How well do first-principles methods describe PbFe2(P2O7)2 (P-1)?

Volume
- lab: 12.16 Å³/atom (298 K, diffraction)
- calculated, r2SCAN+U: 12.37 Å³/atom